Computed values

Crystal  Symmetry  Case  measured  Functional  Remark  Result
Al3BC  P63cm, #185  -  -  r²SCAN  -  formation energy E_f of the most favorable swap defect between two different elements 5.37 eV
Mn4RuSi3  P-31m, #162  -  -  r²SCAN  -  calculated band gap 0.00 eV
LiGa(BO3)(OH)·H2O  Cc, #9  -  -  r2SCAN+rVV10  -  net spin moment 0.00 μB/atom
MnO4Sc2  Fd-3m, #227  -  -  HSE  -  formation energy -3.22 eV atom⁻¹
GaGeO2  R-3m, #166  -  -  r2SCAN, with faces that a learned potential relaxed and DFT didn't  -  energy of formation of a 5 nm nanocrystal based on surface slabs optimised with an ML potential instead of DFT -1.376 eV atom⁻¹
Mn3Pd5(110)  Cmmm, #65  -  -  r²SCAN  -  γ_surf 1.81 J/m^2
Ga2VO4  Imma  (211) surface  -  r²SCAN  -  γ_surf 0.98 J/m^2
GaGe3Pd4  Pm, #6  -  -  r²SCAN  -  cell volume per atom 16.0 A^3/atom
GdPb  P4/mmm  -  -  r²SCAN  -  compression modulus 58 GPa
BHo  R-3m, #166  -  -  r2SCAN+D4  4f moments left out; the magnetic order is undecided  largest atomic magnetic moment 0.02 μB; magnetic polarization J 0.03 T; magnitude of the spin polarization at the Fermi level 1 %
Br6Cs2LiSb  Fm-3m, #225  -  -  HSE  -  calculated lowest direct bandgap 3.46 eV; calculated Eg (with SOC) 2.91 eV
Si5V6  Ibam, #72  -  volume 13.22 Å³/atom (diffraction)  GGA-PBEsol  -  cell volume per atom 12.7 A^3/atom
Ag3PS4  Pmn21, #31  -  -  an optimally tuned hybrid (PBE-based, with a spin-orbit correction)  -  calculated difference between the minimum direct gap and the fundamental gap with the optimally tuned hybrid functional 0.00 eV
Br6PbPt  C2/c, #15  sodium-on-lead substitution (Na_Pb)  -  r2SCAN+rVV10, against HSE06's band edges  -  acceptor level above the VBM 0.77 eV; depth of the deepest CTL from the closest band edge 0.77 eV
Mn3Ni2O8  R-3m, #166  -  -  r2SCAN+U  -  cell volume per atom 10.7 A^3/atom
BaGa2O4  P21, #4  -  -  r²SCAN  -  G-modulus 35 GPa; elastic modulus 91 GPa